Calculated properties

r²SCAN predicts that a neutral Mg vacancy (site 2 of 4) in MgZnSe2 (Cm) (32-atom cell, from the pure elements) has a formation energy of 5.36 eV.

MACE-MPA-0 (machine-learned potential) predicts that hexagonal Y<sub>3</sub>NiSn<sub>5</sub> (P-62m) has a lowest optical phonon at the zone centre (negative if imaginary) of 65.68 cm⁻¹.

PET-OMat-S+D3(BJ) (machine-learned potential) predicts that monoclinic Hf<sub>2</sub>PtSe<sub>4</sub>Te<sub>2</sub> (Cm) has a formation energy of -0.83 eV/atom.

HISS predicts that the (100) surface of Sr2CaZn9 (C2/m) (13.5 Å film) has a density of states within about 0.2 eV of the Fermi level of 0.400 states/eV per atom.

r²SCAN gives a Mn-for-Zn substitution (MnZn) (6-fold site) in hexagonal Zn<sub>2</sub>Mo<sub>3</sub>O<sub>8</sub> (P6<sub>3</sub>mc) (substituted fraction x = 1/4) a net spin moment of the cell of 5 μB and a largest spin moment on one atom of 4.262 μB.

HSE06 gives a Cd-for-In substitution (CdIn) (6-fold site) in inverse spinel MgIn<sub>2</sub>O<sub>4</sub> (Imma) (substituted fraction x = 1/8) (remark: doubtful: it includes the strain energy of another functional's geometry) a substitution energy of 3.77 eV.

r²SCAN predicts that VMoSiGe3 (Cm) has a bulk modulus of 170 GPa.

MS-PBEl predicts that tetragonal Sc<sub>2</sub>InAlN<sub>4</sub> (P4mm) has an electron effective mass of 0.30 m_e.

PBEsol+DMFT predicts that rhombohedral CoPt<sub>2</sub>Cu<sub>2</sub> (R-3m) has a largest lasting moment of a d shell in the paramagnet of 1.629 μB and a largest instantaneous moment of a d shell of 1.877 μB.

r²SCAN gives a Hf-for-Zr substitution (HfZr) in tetragonal Zr<sub>2</sub>TiSn (P4/mmm) (substituted fraction x = 1/16) a lattice constant a of 4.332 Å, a lattice constant c of 4.439 Å, a mean distance from the doped site to its 12 nearest neighbours of 3.078 Å and a change in volume per atom of -0.139 %.

r²SCAN predicts that tetragonal VNi (P4/nmm) has a density of states within about 0.4 eV of the Fermi level of 0.864 states/eV per atom.

HSE06 gives a Sb-for-P substitution (SbP) in WZ InP (with 12.5% antimony) a theoretical widest gap near the Fermi level of 0.991 eV and a theoretical gap between filled and empty levels of 0.991 eV. When InP (P63mc) is measured, the band gap is 1.42 eV (nanostructure, 300 K, photoluminescence).

r²SCAN predicts that Fe substituting for Co (site 2 of 2) in Co4Pt5Cu (P4/mmm) (12.5% Fe) has a density of states within about 0.4 eV of the Fermi level of 0.703 states/eV per atom, a spin polarisation near the Fermi level of -52.98 %, a net spin moment of the cell of 21.06 μB and a largest spin moment on one atom of 3.397 μB.

r²SCAN gives a neutral In vacancy (site 1 of 2) in MgTiCu4In2 (P4/mmm) (32-atom cell) a density of states within about 0.4 eV of the Fermi level of 0.372 states/eV per atom.

r2SCAN+SOC predicts that a (110)-oriented surface of orthorhombic NbPt<sub>2</sub> (Immm) (thickness t = 4.6 Å) has a work function of 4.70 eV.

PBEsol predicts that the (010) surface of In4GaPSb4 (Cm) (8.9 Å film) has an electron affinity of 3.86 eV.

PBEsol+DMFT predicts that Co8Fe4SiGe3 (Pm-3m) has a largest lasting moment of a d shell in the paramagnet of 2.546 μB and a largest instantaneous moment of a d shell of 2.735 μB.

PBEsol predicts that trigonal Mg<sub>2</sub>Sc<sub>3</sub>Pd<sub>4</sub> (P-3m1) (remark: without LO-TO splitting) has a highest zone-center phonon of 270 cm-1.

WC gives a (110)-oriented film of ZrAu<sub>2</sub> (thickness ≈ 10 Å, Pd substituted for the outermost Au) a work function of 4.19 eV.

r²SCAN predicts that a P-for-Se substitution (PSe) in rhombohedral Y<sub>8</sub>CuTe<sub>4</sub>Se<sub>3</sub> (R-3m) (substituted fraction x = 1/6) has a lattice constant a of 8.374 Å, a lattice constant c of 21.06 Å, a mean distance from the doped site to its 6 nearest neighbours of 2.805 Å and a change in volume per atom of -0.431 %.

LDA gives the (100) face of tetragonal CuPdSrGe₂ (No. 119) (4.3 Å thick film) a work function of 3.78 eV.

PBEsol+D3(BJ) gives neutral O in an interstitial position (O<sub>i</sub>) in tetragonal SrBeAsH (P4/nmm) (32-atom supercell, referenced to the pure elements) (remark: doubtful: it includes the strain energy of another functional's geometry) a formation energy of -3.66 eV.

r2SCAN+D3(BJ) predicts that triclinic ScSbSeTe<sub>2</sub> (P1) has a lattice constant a of 4.083 Å, a lattice constant b of 11.05 Å and a lattice constant c of 11.08 Å.

PBEsol gives an O-for-N substitution (ON) (site 3 of 4) in rhombohedral Hf<sub>3</sub>Ti<sub>5</sub>N<sub>8</sub> (R-3m) (with 12.5% oxygen) a density of states within about 0.4 eV of the Fermi level of 0.396 states/eV per atom.